Computed values

Compound	Space group	Method	Result	observed
columbite-type V2ZnO6	-	r²SCAN+U	electronic permittivity 6.54; lowest optical vibration 68 cm⁻¹; highest vibration at Γ, with the longitudinal shift 931 cm⁻¹; largest principal refractive index 2.67; largest principal Born charge of V 6.81 e	-
β-MoMgO4	-	HSE06	electronic permittivity 3.03; lowest optical vibration at Γ 51 cm⁻¹; highest vibration at Γ, with the longitudinal shift 1052 cm⁻¹	-
wurtz-stannite HgCu2SiS4	-	r²SCANh	electronic permittivity 7.08; lowest optical vibration at Γ 35 cm⁻¹; highest vibration at Γ, with the longitudinal shift 545 cm⁻¹	-
trigonal VMnLiF6	P321	HSE06, on the structure from r²SCAN+U	electronic permittivity 2.35	-
orthorhombic MgP2	Pna2_1	HSEsol	electronic permittivity 6.55; lowest optical vibration at Γ 68 cm⁻¹; highest vibration at Γ, with the longitudinal shift 491 cm⁻¹	-
orthorhombic MgBaF4	Cmc2_1	r²SCAN	electronic permittivity 2.25	-
rhombohedral AlSbB2O6	R-3	r²SCAN	electronic permittivity 4.14; lowest optical vibration at Γ 122 cm⁻¹; highest vibration at Γ, with the longitudinal shift 1384 cm⁻¹	-
SrDy2O4	Pnma	r²SCAN	electronic permittivity 3.90; lowest optical vibration at Γ 58 cm⁻¹; highest vibration at Γ, with the longitudinal shift 625 cm⁻¹	-
β-HfMo2O8	C2/c	r²SCANh	electronic permittivity 4.24; lowest optical vibration at Γ 70 cm⁻¹; highest vibration at Γ, with the longitudinal shift 1052 cm⁻¹	-
trigonal AlGaN2	P3m1	r²SCAN	electronic permittivity 4.76; lowest optical vibration at Γ 191 cm⁻¹; highest vibration at Γ, with the longitudinal shift 836 cm⁻¹; polar coupling factor 1/ε∞ − 1/ε0 0.0984	Al0.5Ga0.5N (alloy, P63mc): electronic permittivity = 4.4 (film, in the basal plane, infrared ellipsometry)
CuPt-ordered AlGaAs2	-	r²SCAN	electronic permittivity 9.72	-
MgSn2O5	Cmcm	r²SCANh	electronic permittivity 3.36; lowest optical vibration at Γ 88 cm⁻¹; highest vibration at Γ, with the longitudinal shift 782 cm⁻¹	-
tetragonal Nb2Bi2BaO9	I4/mmm	HSEsol	electronic permittivity 5.57; lowest optical vibration at Γ -73 cm⁻¹; highest vibration at Γ, with the longitudinal shift 827 cm⁻¹	-
monoclinic Mo2Sr3O9	C2/c	HSE06	electronic permittivity 4.06; lowest optical vibration at Γ 25 cm⁻¹; highest vibration at Γ, with the longitudinal shift 916 cm⁻¹	-
monoclinic MoZrO5	C2/c	r²SCANh	electronic permittivity 3.57; lowest optical vibration at Γ 48 cm⁻¹; highest vibration at Γ, with the longitudinal shift 995 cm⁻¹	-
scheelite VScO4	-	r²SCAN	electronic permittivity 5.53; lowest optical vibration at Γ 185 cm⁻¹; highest vibration at Γ, with the longitudinal shift 914 cm⁻¹; mean frequency of the polar vibrations 262 cm⁻¹	-
BaBi2O6	P-31m	PBE0	electronic permittivity 3.66; lowest optical vibration at Γ 83 cm⁻¹; highest vibration at Γ, with the longitudinal shift 601 cm⁻¹	-
hexagonal NaNi4(CO3)3(OH)3·3H2O	P6_3	HSE06, on the structure from r²SCAN+U	electronic permittivity 2.77	-
AgMgGaSe3	Cm	r²SCAN	electronic permittivity 6.31	-
rhombohedral Sr6ScGaB6O18	R-3	r²SCANh	electronic permittivity 3.03; lowest optical vibration at Γ 104 cm⁻¹; highest vibration at Γ, with the longitudinal shift 1367 cm⁻¹	-